Simulation summary

formula & symmetry & system & functional & remark & result & expt. \\
\hline
Cu2 La1 Zn2 & I4/mmm & - & BEEF-vdW & - & bulk modulus 68 GPa & - \\
Zn5S3SeTe & R3m & - & DFT (PBEsol) & - & volume 21 Å³/atom & - \\
Au1 Ga1 Ni2 & P4/mmm & (001) in-plane biaxial strain of -2.4% & PET-OMat-S (machine-learned potential) & - & energy relative to the unstrained cell 9.132 meV/atom; mean in-plane stress, positive in tension -4.826 GPa & - \\
Co1 Mn2 Zn1 & P4mm & under an applied pressure of 2.5 GPa & DFT-LDA & - & density of states within about 0.2 eV of the Fermi level 1.018 states/eV per atom; mean Fermi velocity 1.552 10⁵ m/s; spin polarisation near the Fermi level 31.52 %; largest spin moment on one atom 2.987 μB & - \\
Hf1 K2 O6 Ru1 & Fm-3m & - & r2SCAN meta-GGA & - & formation energy -2.2 eV/atom & - \\
Ca1 Mg1 Pd6 & P4/mmm & - & HSE06 hybrid DFT & - & calculated band gap 0.0 eV & - \\
YNiSi & P4/nmm & - & DFT (PBEsol) & - & volume 17 Å³/atom & - \\
Cu1 Hf2 Zr3 & P4/mmm & - & PET-OMat-S (machine-learned potential) & - & volume 21 Å³/atom & - \\
ordered Cd0.2Zn0.8Se & R3m & - & HSE06 hybrid DFT & - & lowest optical phonon at the zone centre (negative if imaginary) 32.19 cm⁻¹ & - \\
hexagonal PtSn & - & - & r2SCAN meta-GGA & - & lowest optical phonon at the zone centre (negative if imaginary) 74.36 cm⁻¹ & - \\
ScPt2Cu & I4/mmm & - & DFT (PBEsol) & - & resistivity at 300 K 8 μΩ cm & - \\
CsRbNaAlH6 & F-43m & +1% biaxial strain in the (001) plane, other dimensions held & HISS & - & calculated band gap 3.7 eV & - \\
MgTl2Te4 & R-3m & - & DFT-LDA & without LO-TO splitting & highest zone-center phonon 233 cm-1 & - \\
ordered MoS0.75Se0.5Te0.75 & P3m1 & - & SCAN & doubtful: it includes the strain energy of another functional's geometry & formation energy -0.6 eV/atom & - \\
SiGe3S4Se4 & Imm2 & - & rVV10 & - & bulk modulus 21 GPa & - \\
Ga1 N3 Sc2 & C2/m & - & DFT (PBEsol) & - & formation energy -1.4 eV/atom & - \\
ordered In0.75Al0.25As0.25Sb0.75 & P3m1 & cell parameters taken from Ga3AlAsSb3 & r2SCAN meta-GGA & doubtful: the gap is so narrow that the bands may be crossed or inverted & calculated band gap 0.1 eV & - \\
akimotoite (magnesium metasilicate) & - & +4.5% [0001] uniaxial strain & DFT (PBEsol) & - & volume 9 Å³/atom & unstrained MgSiO3 (R-3): volume = 8.75 Å³/atom (diffraction) \\
Au1 Ca4 & Pm-3m & cell parameters taken from Ca4Ni & r2SCAN meta-GGA & - & resistivity at 300 K 22 μΩ cm & - \\
MnNi2AuN & P4/mmm & - & PBEsol+DMFT & - & largest lasting moment of a d shell in the paramagnet 3.605 μB; largest instantaneous moment of a d shell 3.758 μB & - \\
S3 Sn1 Te1 Zr1 & P3m1 & - & SCAN+rVV10 & - & volume 25 Å³/atom & - \\
Al4CO4 & Cmc21 & -0.5% biaxial strain in the (001) plane & r2SCAN meta-GGA & - & longest distance from C to its first shell of neighbours 1.951 Å; strain normal to the (001) plane 0.431 % & - \\
CAS2 & P-3 & - & rigid-ion Morse (force field) & - & shear modulus (Hill average) 50.29 GPa; Young's modulus (Hill average) 131.2 GPa; elastic constant C11 198.3 GPa; elastic constant C12 98.04 GPa; elastic constant C13 59.61 GPa; elastic constant C33 184.2 GPa & CaAl2Si2O8 (Ca-feldspar, P-1): Young's modulus = 99 GPa; CaAl2Si2O8 (anorthite, P-1): shear modulus = 39.9 GPa (298 K, Voigt-Reuss-Hill average) \\
Hf1 S1 Se7 Sn3 & P3m1 & (0001) in-plane biaxial strain of +1.2% & rVV10 & - & energy relative to the unstrained cell 2.548 meV/atom; mean in-plane stress, positive in tension 1.265 GPa & - \\